* InCu7O4 [P2/m], +1.5% [001] uniaxial strain: SevenNet-0+D3(BJ) (machine-learned potential) (remark: doubtful: it relaxed to a cell whose proportions differ from the given one's by over 8%) ΔE vs. the undeformed cell 0.569 meV atom⁻¹, uniaxial stress (tension positive) 0.931 GPa
* HfSnSi2O8 [I-4m2]: MACE-MPA-0 (machine-learned potential) V/N 11 Å3/atom
* CdHgSeTe [P3m1]: SevenNet-0 (machine-learned potential) bulk modulus B0 37 GPa
* Fe2Pt3Ni3 [P4mm], -1% biaxial strain in the (001) plane: PBEsol density of electronic states g(E) within roughly 0.2 eV on either side of the Fermi level 0.907 states/eV per atom, spin polarisation near the Fermi level -56.78 %, largest on-site spin moment 3.011 μB, ΔE vs. the undeformed cell 2.478 meV atom⁻¹, average in-plane stress (tensile positive) -3.155 GPa
* AlBN2 [P-6m2], at 2 GPa: r2SCAN (remark: doubtful) direction-averaged hole mass mh (harmonic mean) 1.882 m0
* Ni2CuSn [P-6m2]: PBE (remark: doubtful) average band velocity magnitude at EF 4.111 10⁵ m/s
* In2Ga2SSe3 [P3m1], ε_biax = +2% in the (0001) plane: PBEsol (remark: doubtful: the gap is so narrow that the bands may be inverted) direction-averaged hole mass mh (harmonic mean) 0.276 m0
* Ba2In2O5 [Ima2]: PBEsol calculated E_gap 1.0 eV [expt.: optical gap 2.94 eV (at an unstated temperature, by diffuse reflectance spectroscopy, on a polycrystal)]
* WCo2Al [Fm-3m], antiferromagnetic order between adjacent (001) planes: LDA magnetic moment per atom 0.0 μB/atom
* Sn2CSi5 [Cmm2], -2.25% [010] uniaxial strain: PBE V/N 21 Å3/atom
* PtPdGe2 [P21/m], +3% [010] uniaxial strain: PBE density of electronic states g(E) within roughly 0.2 eV on either side of the Fermi level 0.261 states/eV per atom
* In2GaSbAs2 [Imm2]: PET-OMat-S (machine-learned potential) Voigt–Reuss–Hill shear modulus 26.05 GPa, isotropic Young's modulus in the Voigt–Reuss–Hill (VRH) scheme 65.98 GPa, Voigt-Reuss-Hill Poisson ratio ν_VRH 0.266, Vickers hardness predicted by an empirical model 3.934 GPa, longitudinal wave velocity of the polycrystalline aggregate 3.920 km s⁻¹, shear sound speed (polycrystalline) 2.212 km s⁻¹
* thenardite-type Ag2SO4: mBJ direction-averaged hole mass mh (harmonic mean) 1.874 m0
* AgI-IV, ε_biax = +3% in the (001) plane: PBE+D3(BJ) ΔE vs. the undeformed cell 2.923 meV atom⁻¹, average in-plane stress (tensile positive) 0.501 GPa
* GaAlPAs [P3m1], ε_biax = -0.5% in the (0001) plane: GLLB-SC direction-averaged hole mass mh (harmonic mean) 0.250 m0
* Mg3HgS2Se2 [Cm]: PBE formation energy per atom -1.0 eV atom⁻¹
* In4PAs2Sb [Cm]: PET-MAD-S 1.6+D3(BJ) (machine-learned potential) (remark: without LO-TO splitting) highest optical phonon frequency at Γ 306 cm^-1
* B4N2AsP [P1], +2% [001] uniaxial strain: PBEsol longest P–neighbour distance in the first coordination sphere 2.013 Å, average strain perpendicular to the loading direction -0.759 %
* thortveitite-type In2Ge2O7 [C2/m]: LDA V/N 13 Å3/atom [expt.: volume 12.54 Å³/atom (diffraction)]
* Ga5PAs4 [R3m]: PBE direction-averaged hole mass mh (harmonic mean) 0.100 m0
* GaScNAs [P3m1]: PET-MAD-S 1.6 (machine-learned potential) formation energy per atom -1.0 eV atom⁻¹
* Pb2TiSnO6 [P4/mmm]: PBEsol+U V/N 13 Å3/atom
* orthorhombic PtSi [Pnma], +3% [001] uniaxial strain, lateral dimensions fixed: revPBE density of electronic states g(E) within roughly 0.2 eV on either side of the Fermi level 0.278 states/eV per atom, ΔE vs. the undeformed cell 10.87 meV atom⁻¹, uniaxial stress (tension positive) 6.845 GPa
* In4Al2P5Sb [Cm]: r2SCAN formation energy per atom -0.4 eV atom⁻¹